DFT results

HSE06 run on trigonal W2TiCr2N5 (P3m1), biaxially strained by +2% in the (0001) plane, cell otherwise fixed (remark: doubtful) finished: maximum site-projected spin moment = 2.278 μB
LDA run on tetragonal CoZnSe2 (P-4m2) finished: heat of formation = -0.15 eV/atom
LDA run on monoclinic C18H12N2S2 (C2) (remark: doubtful: it includes the strain energy of another functional's geometry) finished: heat of formation = 0.03 eV/atom
PBEsol run on tetragonal PtCoY2 (P4/mmm) finished: average volume per atom = 19.3 Å³/atom
LDA run on tetragonal In2Sr3O5Se (P4/mmm) finished: electron effective mass = 0.19 m0
PBEsol+DMFT run on cubic Fe3As (Pm-3n) finished: long-time d-shell moment in the paramagnet (maximum over sites) = 1.606 μB, largest instantaneous d-shell magnetic moment = 2.245 μB, ratio of the quasiparticle effective mass to the band mass = 3.731
MACE-MPA-0 (machine-learned potential) run on rhombohedral In7P2As2Sb3 (R3m) finished: bulk elastic modulus = 47 GPa
PET-MAD-S 1.6 (machine-learned potential) run on Ca2Zn2S3Se (P3m1) finished: average volume per atom = 26.0 Å³/atom
r2SCAN run on hexagonal ZnZr3N2 (P63/mmc) finished: heat of formation = -1.37 eV/atom
PET-MAD-S 1.6 (machine-learned potential) run on A15 SnV3, -2.4% strain applied along the [111] axis finished: E_strain = 3.214 meV per atom, uniaxial tensile stress (negative in compression) = -2.721 GPa
r2SCAN run on orthorhombic Ni5Co4Cu3 (Pmm2) finished: N(E) within ~0.4 eV of EF = 0.924 states/eV per atom, spin polarization P close to the Fermi level = -68.68 %, maximum site-projected spin moment = 2.010 μB
TM run on trigonal Re7V2 (P-3m1) finished: heat of formation = -0.04 eV/atom
LDA run on tetragonal Mn2YB2 (I4/mmm) finished: heat of formation = -0.40 eV/atom
r2SCAN run on tetragonal ordered Ta0.5Nb0.5CoSi2 (P-4m2) finished: N(E) within ~0.2 eV of EF = 0.732 states/eV per atom
WC run on tetragonal Co2AgTi (P4/mmm) finished: N(E) within ~0.2 eV of EF = 0.697 states/eV per atom, ⟨vF⟩ = 2.132 10⁵ m/s, spin polarization P close to the Fermi level = -87.90 %, maximum site-projected spin moment = 0.696 μB
LDA run on hexagonal Cu2PtY3Mg3 (P-62m), external pressure of 8 GPa finished: N(E) within ~0.2 eV of EF = 0.930 states/eV per atom
MACE-MPA-0 (machine-learned potential) run on monoclinic Sc6AsP4Bi (C2/m) finished: lowest zone-center optical phonon frequency (negative if imaginary) = 90.28 cm-1
r2SCAN run on rhombohedral CdIn2O4 (cadmium indate) (R3m) finished: bulk elastic modulus = 148 GPa
PBEsol run on cubic Ba2YNbO6 (BYNO) (Fm-3m), -0.5% strain applied along the [111] axis finished: lattice parameter a = 8.401 Å, crystallographic density Dx = 6.190 g/cm³, average nearest-neighbor distance ⟨dNN⟩ = 2.203 Å, shortest bond length from O to its first coordination sphere = 1.986 Å, d_max from O to its first coordination shell = 2.214 Å, average transverse strain = 0.154 %; vs measured: unstrained Ba2YNbO6 (Fm-3m): a = 8.432 Å (diffraction); unstrained Ba2YNbO6 (Fm-3m): density 6.11 g/cm³
r2SCAN run on Au6InSb (Pmm2), -3% uniaxial strain along [100] (remark: doubtful: the k-mesh, or the interpolation on it, may be too coarse) finished: N(E) within ~0.2 eV of EF = 0.309 states/eV per atom
r²SCAN+rVV10 run on monoclinic MnTiTe4 (C2/m), -1.6% (100) biaxial strain finished: lattice parameter a = 14.61 Å, b-axis length = 3.792 Å, lattice constant c = 6.503 Å, crystallographic density Dx = 6.296 g/cm³, average nearest-neighbor distance ⟨dNN⟩ = 2.729 Å, shortest bond length from Mn to its first coordination sphere = 2.717 Å
r²SCAN-L run on monoclinic Ni3Pt5Co2 (C2/m), +1.6% (001) biaxial strain finished: calculated band gap = 0.00 eV
rVV10 run on triclinic C28H30O2S2 (P-1) finished: average volume per atom = 9.2 Å³/atom; vs measured: volume 9.95 Å³/atom (293 K, diffraction)
r2SCAN run on rhombohedral FeAl (iron monoaluminide) (R-3m) (remark: not the ground state) finished: N(E) within ~0.2 eV of EF = 0.453 states/eV per atom, ⟨vF⟩ = 5.706 10⁵ m/s, spin polarization P close to the Fermi level = -27.72 %, maximum site-projected spin moment = 2.562 μB, E − E(Pnma) = 71.04 meV per atom; vs measured: FeAl (Pm-3m): ordered moment 0 μB (for Fe)
mBJ run on monoclinic SnMg2Ge2O8 (C2/m) (remark: doubtful) finished: hole effective mass (harmonic mean over directions) = 3.735 m0
PBEsol run on ScInS2 (P63/mmc), +0.5% biaxial strain in the (10-10) plane finished: average volume per atom = 21.5 Å³/atom
PBEsol run on CaMn2P2 (I4/mmm), +0.5% biaxial strain in the (001) plane finished: average volume per atom = 14.4 Å³/atom
r2SCAN run on Co5GaAl4 (P4/mmm) finished: N(E) within ~0.2 eV of EF = 0.442 states/eV per atom, Hill shear modulus = 129.8 GPa, aggregate Young's modulus Y (VRH) = 320.0 GPa, elastic stiffness constant C11 = 331.5 GPa, elastic stiffness constant C12 = 133.8 GPa, elastic stiffness constant C13 = 133.6 GPa
HSE06 run on tetragonal Ir2FeMo (P4/mmm), +1.2% strain applied along the [001] axis finished: N(E) within ~0.2 eV of EF = 0.412 states/eV per atom, ⟨vF⟩ = 5.138 10⁵ m/s, E_strain = 2.745 meV per atom, uniaxial tensile stress (negative in compression) = 5.526 GPa
r2SCAN run on MgCoCuZn (Pmmm), on the lattice of MgRhCuZn finished: average nearest-neighbor distance ⟨dNN⟩ = 2.643 Å, average nearest-neighbor distance at the 12-coordinate Co site = 2.693 Å
RPA@r²SCAN run on cubic AlZnCuSc (F-43m) finished: heat of formation = -0.38 eV/atom
PET-OMat-S (machine-learned potential) run on cubic RuCu7 (Fm-3m) finished: heat of formation = 0.15 eV/atom